DFT results

Within r2SCAN, V2O5 in Fdd2 is found to have a calculated bandgap energy of 3.07 eV. As measured, V2O5 (orthorhombic layered (Pmmn)) has an optical gap of 2.38 eV (optical reflectance).

In15MoO24 in C2 was studied in r2SCAN (remark: the magnetic order is undecided), where its net magnetic moment μ equals 0.00 μB per atom.

trigonal Al₃CaLa₂O₉ in P3̄c1 was studied in r2SCAN (remark: the magnetic order is undecided), where its net magnetic moment μ equals 0.06 μB per atom.

trigonal Ba₆CaNi₂O₁₈W₃ in P3̄m1 was studied in r2SCAN, where its K_0 equals 135 GPa.